First-principles data

Compound  Symmetry  Case  Method  Remark  Result  lab value
Bi₃SbTe₆  No. 8  atomically thin sheet, 1 layer  PBE+D3  -  calculated band gap E_g 0.99 eV  -
orthorhombic caesium lead bromide  -  -  PET-MAD-S 1.6 (machine-learned potential)  -  ΔE_f -1.62 eV/atom  -
TiSi2-type titanium digermanide  -  (010) slab, 8.5 Å film  PBE  -  density of states N(E) averaged over approximately E_F ± 0.2 eV 0.538 states/eV per atom  -
rock-salt aluminium arsenide  No. 225  neutral As antisite on the Al site, 54-atom cell  LAK  -  density of states N(E) averaged over approximately E_F ± 0.4 eV 0.324 states/eV per atom  -
Sn₂GeSi₅  No. 6  -  PBE  -  ΔE_f 0.10 eV/atom  -
HfTaTi₂O₈  No. 12  -  LAK  doubtful: it includes the strain energy of another functional's geometry  ΔE_f -3.44 eV/atom  -
indium monoiodide (InI)  No. 63  S-on-I substitution, 1 in 12  LDA  -  substitutional energy 1.03 eV  -
Ga₅PAs₄  No. 160  (112̄0) slab, 4.0 Å film  LDA  -  VBM depth below vacuum 5.39 eV  -
RhCo  No. 187  (112̄0) slab, 8.0 Å film  RPBE  -  work function φ 4.26 eV  -
Al2NP  R-3m  neutral P-on-Al antisite, 28-atom cell  PBEsol  -  average outward movement of the atoms coordinating the defect site 0.174 Å; largest host-atom relaxation distance 0.265 Å  -
diindium trioxide (In₂O₃)  No. 160  -  PBEsol  -  calculated max. energy gap near E_F 0.538 eV; calculated E_gap (HOMO-LUMO) 0.538 eV  In2O3 (bixbyite, Ia-3): band gap 2.93 eV
ZrTi₃O₈  No. 121  -  r2SCAN  -  ΔE_f -3.35 eV/atom  -
B₂NP  No. 160  -  PBE  -  calculated band gap E_g 0.34 eV  -
Sn2Pt2S7Se  P3m1  neutral Sn vacancy (next to 6 S), 36-atom cell, from the pure elements  PBEsol  doubtful: it includes the strain energy of another functional's geometry  formation enthalpy 4.76 eV  -
Zr₂SiGe  No. 11  -  PBE  -  cell parameter a 5.364 Å; lattice constant b 3.858 Å; unit-cell parameter c 7.079 Å; calculated density 6.418 g/cm3; average nearest-neighbor distance 2.656 Å; conventional-cell β 90.24 °  -
Sn₂Si₂SSe₇  No. 1  -  r2SCAN  -  ΔE_f -0.48 eV/atom  -
In₃Ga₃Se₂Te₄  No. 8  atomically thin sheet, 2 layers  HSE06@PBE  -  calculated min. direct gap 1.625 eV  -
AlCu  No. 187  -  PET-OMAD-S (machine-learned potential)  -  ΔE_f -0.13 eV/atom  AlCu (C2/m): formation enthalpy -9.8 kcal/mol (298 K)
Co₃Al₈  No. 12  (100) slab, 4.0 Å film  SevenNet-0 (machine-learned potential)  -  surface energy per unit area 1.24 J/m^2  -
V₅S₄  No. 87  Te-on-S substitution, 1 in 12  PET-OMat-S (machine-learned potential)  -  substitutional energy 1.99 eV  -
berlinite (aluminium orthophosphate)  No. 152  -  PBEsol  -  volume 13.1 Å³ per atom  volume 12.89 Å³/atom (diffraction)
WSSe  No. 160  atomically thin sheet, 4 layers  r2SCAN  doubtful  VBM depth below vacuum 3.37 eV  -
PtSeTe  No. 156  atomically thin sheet, 3 layers  PBEsol  -  calculated band gap E_g 0.00 eV  -
InGaAl₂Sb₄  No. 8  (010) slab, 8.8 Å film  r2SCAN  doubtful: it includes the strain energy of another functional's geometry  surface energy per unit area 0.55 J/m^2  -